Simulation summary

PBEsol run on zinc-blende BP (space group F-43m), (110) surface, 8.0 Å film finished: specific surface energy = 2.20 J/m²
PBEsol run on baddeleyite-type HfO2(010), 10.4 Å film finished: computed E_g^dir = 1.986 eV [lab value: bulk HfO2 (monoclinic, P21/c): smallest direct gap = 5.61 eV (powder, 300 K, diffuse reflectance)]
r2SCAN run on InGa3As4 (space group Amm2) finished: V/N = 24.2 Å³/atom
PBEsol run on ordered Sc0.5In0.5N (space group P4/mmm, no. 123), point defect O_N (next to 2 In and 4 Sc), 1 in 16 finished: lattice parameter a = 3.219 Å, c-axis lattice parameter = 4.612 Å, avg. dopant–NN distance (6 neighbors) = 2.338 Å, volume change per atom = 0.086 %